DFT results

The Mo_{Re} defect (7-fold site) in monoclinic rhenium triiodide [P2_1/m] (1 in 6) was studied in LDA, where its M_tot per cell equals 0.981 Bohr magnetons and its highest spin magnetic moment among all atomic sites equals 0.241 Bohr magnetons.
Within rVV10, the Bi_{S} defect in rhombohedral V2CS2 [R-3m] (1 in 14) is found to have a substitution energy E_sub of 1.14 eV.
Within GGA-PBEsol, the Fe_{Ir} defect in A15 Nb3Ir (1 in 8) is found to have a substitution energy E_sub of 1.54 eV.
ZrAg4 [C2/m] was studied in GGA-PBEsol (remark: doubtful: it relaxed to a cell whose proportions differ from the given one's by over 8%), where its mean density of states in a window of roughly ±0.4 eV centred on EF equals 0.430 states/eV per atom, its arithmetic mean of the Voigt and Reuss shear moduli equals 35.24 GPa, its E_VRH equals 96.37 GPa, its Poisson's ratio from the Hill-averaged bulk and shear moduli equals 0.367, its polycrystalline longitudinal sound velocity equals 4.116 km/s and its isotropic aggregate VS equals 1.886 km/s.
The Sn_{Al} defect (7-fold site) in orthorhombic SrCu2Al3 [Cmcm] (1 in 12) was studied in HSE, where its substitution energy E_sub equals 0.18 eV.
the tetragonal Ta2Co2AlSb(110) surface [I-42d] (10.2 Å film) was studied in HSEsol+SOC, where its EA equals 4.32 eV.
orthorhombic Co5Cu7 [Cmmm] was studied in HSE, where its mean density of states in a window of roughly ±0.4 eV centred on EF equals 0.252 states/eV per atom, its spin polarisation of the electronic states near the Fermi level equals -18.04 % and its highest spin magnetic moment among all atomic sites equals 2.123 Bohr magnetons.
A (001)-oriented slab of MnNi2 (about 11 Å thick ({100} on the underlying cubic axes), with Co for the outermost Mn) was studied in GGA-PBEsol, where its calculated bandgap energy equals 0.00 eV.
Within HSE, orthorhombic Fe3Ni2 [Pmna] is found to have a magnetic moment per atom of 2.05 μB per atom. As measured, Fe0.6Ni0.4 (alloy, Fm-3m) has a saturation moment per atom of 1.673 μB (5 K, SQUID magnetometry).
rhombohedral NaAcPo2 [R-3m] was studied in GGA-PBEsol, where its formation enthalpy equals -1.11 eV atom⁻¹.
Within SevenNet-l3i5 (machine-learned potential), tetragonal tetrapalladium sulfide [P-42_1c] is found to have a bulk modulus B of 143 GPa.
The V_{Zn}^0 defect (8-fold site) in monoclinic La3Ag5Zn6 [C2/m] (28-atom cell) was studied in GGA-PBEsol, where its mean density of states in a window of roughly ±0.4 eV centred on EF equals 0.618 states/eV per atom.
The V_{Sn}^0 defect in tetragonal Pd5SnSi [P4/mmm] (28-atom cell) was studied in optB88-vdW, where its mean density of states in a window of roughly ±0.4 eV centred on EF equals 0.400 states/eV per atom.
Within PBEsol+DMFT, Fe substituting for Al (site 2 of 2) in V8Al4CN3 [P-3m1] (25% Fe) is found to have a long-time d-shell moment in the paramagnet (maximum over sites) of 1.068 Bohr magnetons and a maximum short-time (τ = 0) d-shell moment of 2.145 Bohr magnetons.
Within HSE, the Ir_{Ni}^0 defect in orthorhombic IrNiCu2Al4 [Cmm2] (32-atom cell, from the pure elements) (remark: doubtful: it includes the strain energy of another functional's geometry) is found to have a formation energy E_f of -1.69 eV.
Within rVV10, a sheet of V2Se [P4/nmm] (1 layer) is found to have a cleaving energy of 0.57 J m⁻².